Simulation summary

DFT (r2SCAN) run on UCu2Si2 (I4/mmm, No. 139) finished: ΔHf = -0.43 eV per atom
r2SCAN+U+rVV10 run on BaMnO2 (Pna21, No. 33) finished: ΔHf = -2.39 eV per atom
r2SCAN+rVV10 run on PbBiO2Cl (I4mm, No. 107) finished: atomic volume = 19.1 Å³ per atom [experiment: PbBiO2Cl (Cmcm): volume 19.49 Å³/atom (diffraction)]
vdW-DF3-opt2 run on P2Se2S (Cm, No. 8) finished: ΔHf = -0.03 eV per atom
r2SCAN+rVV10 run on TiSI (Pmmn, No. 59) finished: volumetric mass density = 4.53 g/cm³, signed distance to the hull of all other phases (positive above) = 24 meV/atom, cohesive energy of the solid = 4.48 eV per atom, DOS at the Fermi level = 0.39 per eV per atom
DFT (r2SCAN) run on BaNi2CoO6 (P312) finished: atomic volume = 12.8 Å³ per atom
DFT (PBE) run on CsCl-type YRh finished: calculated band gap = 0.00 eV
DFT (r2SCAN) run on AgAsSeS (Pc, No. 7) finished: volumetric mass density = 5.41 g/cm³, signed distance to the hull of all other phases (positive above) = 25 meV/atom, cohesive energy of the solid = 2.94 eV per atom
DFT (r2SCAN) run on RbU2O6 (Ima2, No. 46) finished: magnetic moment per atom = 0.00 Bohr magnetons per atom
DFT (PBE) run on DyRh2In (Fm-3m, No. 225) (remark: 4f moments left out) finished: magnetic moment per atom = 0.00 Bohr magnetons per atom
r2SCAN+rVV10 run on Fr2TlBr5 (P4/mmm, No. 123) finished: volumetric mass density = 5.24 g/cm³, signed distance to the hull of all other phases (positive above) = 26 meV/atom
DFT (r2SCAN) run on ordered K1.5Na1.5As (Pn-3m, No. 224) finished: ΔHf = -0.47 eV per atom
r2SCANh run on strontium zincate (Pnma, No. 62) finished: calculated band gap = 3.67 eV [experiment: SrZnO2 (Pnma): band gap 3.95 eV (nanostructure, optical absorption edge)]
DFT (r2SCAN) run on Np2Ir3Sn (P63/mmc, No. 194) finished: magnetic moment per atom = 0.00 Bohr magnetons per atom
r2SCAN+rVV10 run on Be7BP3 (Amm2, No. 38) finished: magnetic moment per atom = 0.00 Bohr magnetons per atom
r2SCAN+U run on CsNiVF6 (Imma) finished: incompressibility = 59 GPa
PBE0 run on HfI2Br (Amm2, No. 38) finished: calculated band gap = 1.69 eV
DFT (r2SCAN) run on LaPdSn (Imm2) finished: shear elastic modulus = 30 GPa, elastic modulus = 80 GPa
DFT (r2SCAN) run on MnCuGe (F-43m, No. 216) finished: shear elastic modulus = 42.5 GPa, elastic modulus = 112 GPa
DFT (r2SCAN) run on PtAu2In4Al2 (P-3m1, No. 164) finished: ΔHf = -0.46 eV per atom
BEEF-vdW run on CaReO3 (R-3c, No. 167) finished: ΔHf = -2.05 eV per atom
hybrid DFT (HSE06) run on InHfF7 (Amm2) finished: calculated band gap = 7.12 eV
r2SCAN+U+rVV10 run on CsWCl4 (Cmcm, No. 63) finished: largest atomic magnetic moment = 1.87 Bohr magnetons, saturation magnetization = 0.00 T, energy change from FM to the most stable non-FM ordering = -63 meV per magnetic atom
DFT (PBE) run on La2ScRh3 (R-3m, No. 166) finished: magnetic moment per atom = 0.00 Bohr magnetons per atom